DFT results

Se (elemental selenium) in P3$_{1}$21, +3% (0001) biaxial strain, out-of-plane dimension fixed by r2SCAN+D3(BJ) => calculated smallest direct gap 1.382 eV; vs measured: unstrained Se (P3221): smallest direct gap = 1.95 eV (at an unstated temperature)
ordered Zr$_{0.25}$Hf$_{0.5}$Ti$_{0.25}$S$_{2}$ in C222 by MACE-MPA-0 (machine-learned potential) => cell volume per atom 22.7 Å³ per atom
simple cubic elemental antimony by DFT-PBE (remark: doubtful) => electronic density of states near the Fermi level (within about 0.2 eV) 0.477 states/eV per atom
SnGe$_{2}$Te$_{3}$ in C2/m by DFT-PBEsol (remark: doubtful: it includes the strain energy of another functional's geometry) => heat of formation -0.13 eV per atom